Calculated properties

Zr2Ru6C in Fm-3m, No. 225 (in the Ti2Ru6C lattice) was studied in AM05, where its computed band gap equals 0.00 eV.
Within r²SCAN, ordered In0.125Ga0.375Al0.5N in P3m1, No. 156 (under uniaxial strain of +1.5% in the [0001] direction) is found to have a hole mass (harmonic mean over directions) of 0.791 m_e, an energy relative to the unstrained cell of 2.836 meV/atom and a uniaxial stress, positive in tension of 5.324 GPa.
Within RPA@r2SCAN, NbNiSi in Imma, No. 74 is found to have an energy relative to the Pnma structure of 71.83 meV/atom.
Within SevenNet-0 (machine-learned potential), RuNi2AgCu4 in R-3m, No. 166 is found to have a volume of 12.7 Å³ per atom.
Within r²SCAN, ScCuO3 in Pbcm is found to have a hole mass (harmonic mean over directions) of 1.022 m_e and a median energy of the optical transitions of 3.069 eV.
Within PBEsol+DMFT, Fe3CuSi4 in R3, No. 146 is found to have a largest lasting moment of a d shell in the paramagnet of 0.319 μB, a largest instantaneous moment of a d shell of 1.613 μB and a mass enhancement of the quasiparticles of 1.422.
La2In2Ge2O in I4/mmm, No. 139 (in the La2Y2Ge2O lattice) was studied in LDA+U, where its density of states within about 0.2 eV of the Fermi level equals 0.524 states/eV per atom.
Ti5Mo in P-3m1, No. 164 was studied in r2SCAN+SOC, where its formation energy equals 0.04 eV per atom.
Mg2STe in Pmc21 was studied in vdW-DF-C09, where its computed band gap equals 2.20 eV.
FeCo4Ni3 in Pmm2, No. 25 was studied in PBEsol (remark: without LO-TO splitting), where its highest zone-center phonon frequency equals 280 cm⁻¹.
Within SOGGA, Y2CoNi4Si3 in P-4m2, No. 115 (under uniaxial strain of +1% in the [100] direction) is found to have a volume of 14.3 Å³ per atom.
Within HSE06, MnRh2WO8 in Cmmm (-2.4% biaxial strain in the (100) plane) is found to have a computed band gap of 0.00 eV.
ordered FeNi2In0.75Ga0.25 in Pm-3m, No. 221 was studied in PBEsol, where its density equals 9.156 g/cm³, its mean distance to the nearest neighbour equals 2.476 Å, its lattice constant a equals 5.856 Å and its mean distance from the Ni site to its 14 nearest neighbours equals 2.705 Å.
Experiment gives Mo (Im-3m) a volume of 15.59 Å³/atom (diffraction). Mo in Fd-3m was studied in BEEF-vdW, where its volume equals 16.5 Å³ per atom.
Au3Sn in Pmmn, No. 59 was studied in PBEsol (remark: without LO-TO splitting), where its highest zone-center phonon frequency equals 137 cm⁻¹.
Within r²SCAN, Mn2CrGeS6 in R3 (+4.5% uniaxial strain along [0001]) is found to have a density of states within about 0.2 eV of the Fermi level of 0.193 states/eV per atom, a spin polarisation near the Fermi level of 54.88 % and a largest spin moment on one atom of 3.622 μB.
Au5Zn3 in P4/mmm, No. 123 (under 5 GPa pressure) was studied in HSE06, where its density of states within about 0.2 eV of the Fermi level equals 0.185 states/eV per atom.
Within r²SCAN, Mg2GdAu in I4/mmm, No. 139 is found to have a volume of 20.7 Å³ per atom.
C2H8ClNOGe in P-1, No. 2 (under 4.5 GPa pressure) was studied in HSE06+D3, where its lattice constant a equals 5.315 Å, its lattice constant b equals 5.925 Å, its lattice constant c equals 8.270 Å, its density equals 2.312 g/cm³ and its mean distance to the nearest neighbour equals 1.307 Å.
Experimentally, Li2O (Fm-3m) has a volume of 8.18 Å³/atom (diffraction). Li2O in Pnma was studied in rigid-ion Morse (force field), where its volume equals 7.8 Å³ per atom.
BaCu2TiS4 in I222, No. 23 was studied in HSE06, where its computed smallest direct gap equals 1.729 eV and its hole mass (harmonic mean over directions) equals 0.534 m_e.
Ba2Bi2O7 in C2/m, No. 12 was studied in PBEsol, where its volume equals 21.4 Å³ per atom.
Within PBEsol, Mn2Fe3Al4 in P-3m1, No. 164 is found to have a formation energy of -0.23 eV per atom.
Gd2C in R-3m (-3% uniaxial strain along [0001]) was studied in PBEsol, where its computed band gap equals 0.00 eV.
Within r²SCAN, SrCd4Ge3 in P4/mmm (remark: doubtful) is found to have a mean distance to the nearest neighbour of 2.808 Å, a lattice constant c of 8.783 Å and a mean distance from the Cd site to its 4 nearest neighbours of 2.808 Å.
Within r2SCAN+D3(BJ), C6H8O2 in C2/c (at 8 GPa) (remark: without LO-TO splitting) is found to have a highest zone-center phonon frequency of 3282 cm⁻¹.
Within r²SCAN, Mg3Y3PtCu2 in P-62m, No. 189 (under 4 GPa pressure) is found to have a change in volume of -5.066 %.
Within r²SCAN, BaCa4Bi2O2 in Pmm2 is found to have a hole mass (harmonic mean over directions) of 0.222 m_e, a shear modulus (Hill average) of 25.10 GPa, a Young's modulus (Hill average) of 64.48 GPa, a Poisson's ratio (Hill average) of 0.284 and a longitudinal speed of sound in a polycrystal of 4.000 km/s.
Ti3Co2Au3 in P-62m (at 2 GPa) was studied in PET-OMAD-S (machine-learned potential), where its volume equals 14.4 Å³ per atom.
Within LDA, Co2PtPd in P4/nmm is found to have an elastic constant C13 of 199.5 GPa, an elastic constant C33 of 350.6 GPa, an elastic constant C44 of 146.5 GPa, a largest spin moment on one atom of 1.870 μB, a magnetocrystalline anisotropy (positive for an easy axis) of -0.039 meV/atom and a magnetocrystalline anisotropy per volume (positive for an easy axis) of -0.508 MJ/m³.
Within HSE06@PBE, InGa7Se7S in P3m1 (at 4.5 GPa) is found to have a computed band gap of 1.43 eV.
Within HSE06+BSE, Mg2C3 in Pnnm (+2% biaxial strain in the (001) plane) is found to have a binding energy of the lowest direct exciton of 0.629 eV.